Calculations on an atomically thin sheet of 2H-WS2 in P63/mmc (number of layers: 5) with DFT (LDA) yield an ionization energy of 5.4 eV. In the lab, WS2 (R3m) shows an ionisation energy of 5.74 eV (film, 1 layer).
Calculations on a Mn2ZnAl(110) slab in P4/mmm (3.8 Å thick film) with DFT-PBEsol yield a work function of 4.4 eV.
Calculations on Al4PN3 in P-43m with DFT-PBE yield a shear modulus (Hill average) of 80.97 GPa, a Young's modulus (Hill average) of 204.2 GPa, a highest zone-centre vibration of the computed cell of 566.4 cm⁻¹, an energy of mixing from AlN and AlP in the F-43m structure of 278.6 meV/atom, a Poisson's ratio (Hill average) of 0.261 and a Vickers hardness (empirical estimate) of 12.23 GPa.
With DFT-PBEsol, we obtain for a Hg(11-20) slab in P63/mmc (11.4 Å thick film) (remark: doubtful) a mean distance to the nearest neighbour of 3.122 Å.
Calculations on the neutral Si vacancy (10-fold site) in TiCoGe2Si2 in R3m (24 atoms per supercell) with DFT-PBE yield a mean outward shift of the defect site's first shell of neighbours of -0.040 Å and a largest shift of a host atom of 0.545 Å.
Calculations on HfTiS4 in P2/m with rev-vdW-DF2 yield an energy of mixing from HfS2 and TiS2 in the P-3m1 structure of 13.06 meV/atom.
Calculations on rhombohedral CrBr3 with DFT (LDA) yield a volume of 24 Å³ per atom. Experimentally, it has a volume of 25.74 Å³/atom (diffraction).
With DFT-PBEsol, we obtain for a (001) film of TiGe2 (about 11 Å thick, with Nb for the outermost Ti) a density of states within about 0.2 eV of the Fermi level of 0.832 states/eV per atom.